compound  symmetry  system  theory  magnetization M [μB per atom]  measured
cerium monosilicide  Pnma  uniaxial [010] strain of +1.6%  rMS-RPBEl  0.50  unstrained CeSi (orthorhombic FeB-type, Pnma): saturation moment per atom = 0.875 μB (single crystal)
CoFeMn2  Imm2  -  HSE06  2.89  -